Task: estimate the PBE+D3(BJ) result for BiSbSe2 (space group P3m1).
Answer: ΔHf -0.3 eV/atom

Task: estimate the PET-OMAD-S (machine-learned potential) result for AgInS2 (space group Ama2).
Answer: ΔHf -0.4 eV/atom

Q: What does vdW-DF-cx give for CaMnO3 (space group I4/mcm) (remark: doubtful: it includes the strain energy of another functional's geometry)?
A: The ΔHf is -2.6 eV/atom.
As measured, CaMnO3 (Pnma) has a formation enthalpy of -1238 kJ/mol (powder).

Task: estimate the MACE-MPA-0 (machine-learned potential) result for Hf3NbO8 (space group P-4m2).
Answer: ΔHf -3.4 eV/atom

Task: estimate the MACE-MPA-0 (machine-learned potential) result for ThP2C (space group R-3m).
Answer: ΔHf -0.2 eV/atom

Q: What does DFT-PBE give for In3P2Sb (space group Imm2) (remark: doubtful: it includes the strain energy of another functional's geometry)?
A: The ΔHf is -0.2 eV/atom.

Task: estimate the DFT-PBEsol result for Al3AsP2 (space group P3m1).
Answer: ΔHf -0.5 eV/atom

Task: estimate the optB86b-vdW result for MnCoSi (space group P63/mmc) (remark: doubtful: it includes the strain energy of another functional's geometry).
Answer: ΔHf -0.4 eV/atom

Task: estimate the r2SCAN+D3(BJ) result for Sn3PtS6Se2 (space group Cm).
Answer: ΔHf -0.5 eV/atom

Q: What does MACE-MPA-0 (machine-learned potential) give for beta-TaNO (space group P21/c)?
A: The ΔHf is -2.0 eV/atom.

Task: estimate the revPBE result for Ta3MoS7Se (space group P3m1) (remark: doubtful: it includes the strain energy of another functional's geometry).
Answer: ΔHf -1.0 eV/atom

Q: What does DFT-PBE give for ordered Mg0.25Cd0.25Zn0.5O (space group P3m1)?
A: The ΔHf is -1.6 eV/atom.